Ti₅VGe₂B (#38) by DFT (r2SCAN) -> energy of formation -0.66 eV/atom
CrO (chromous oxide) (#131) by PBE+U -> energy of formation -2.03 eV/atom
ScNi₄Sn (#216) by DFT (r2SCAN) -> energy of formation -0.38 eV/atom
AgCaF₅ (#2) by DFT (r2SCAN) -> energy of formation -2.48 eV/atom
La₂SnS (#166) by DFT-PBE -> energy of formation -1.38 eV/atom
KSiO₂(OH) (#4) by r²SCAN+rVV10 -> energy of formation -2.37 eV/atom
MgB₂C₂ (#164) by DFT-PBE -> energy of formation 0.04 eV/atom
Li₂MnF₄ (#160) by DFT-PBE -> energy of formation -2.64 eV/atom
Na₂Bi₂Al₃F₁₇ (#2), spin polarisation off by r²SCAN+rVV10 -> energy of formation -3.32 eV/atom
YbBeGe (#129) by DFT (r2SCAN) -> energy of formation -0.51 eV/atom
NaCu₄TeSe₃ (#187), spin polarisation off by DFT (r2SCAN) -> energy of formation -0.30 eV/atom
ThNi₂B₂C (#139) by DFT (r2SCAN) -> energy of formation -0.51 eV/atom
NiGeTe (#29) by r²SCAN+rVV10 -> energy of formation -0.15 eV/atom
TbRhSn (#189) by DFT-PBE -> energy of formation -0.88 eV/atom
Ba₂SrV₂O₈ (#11) by DFT (r2SCAN) -> energy of formation -3.13 eV/atom
K₃Bi₂O₂F₅ (#36) by DFT (r2SCAN) -> energy of formation -2.38 eV/atom
TaI₅ (tantalum(V) iodide) (#2) by r²SCAN+rVV10 -> energy of formation -0.53 eV/atom; vs measured: TaI5 (phase not stated): formation enthalpy -0.576 eV/atom (298 K)
KNiPO₄ (potassium nickel phosphate) (#33) by r²SCAN+U -> energy of formation -2.20 eV/atom
K₃SbO₄ (#13) by DFT (r2SCAN) -> energy of formation -1.70 eV/atom
Pb2MoO5 (C2/m) by r²SCAN+U -> energy of formation -1.74 eV/atom; vs measured: formation enthalpy -1274 kJ/mol (298.15 K, solution calorimetry)
YTa₂B₃ (#63), spin polarisation off by DFT-PBE -> energy of formation -0.68 eV/atom
RbFeF₄ (rubidium iron tetrafluoride) (#127) by r²SCAN+U -> energy of formation -2.83 eV/atom
Ba₂SrNb₂O₈ (#166) by DFT (r2SCAN) -> energy of formation -3.14 eV/atom
Co₄Pt (#62) by DFT-PBE -> energy of formation -0.04 eV/atom